- cubic NbN: PBEsol volume 10.6 Å3/atom [measured: volume = 10.50 Å³/atom (diffraction)]
- Pt2Ga3Sn (R3m): PBE ΔEf -0.54 eV/atom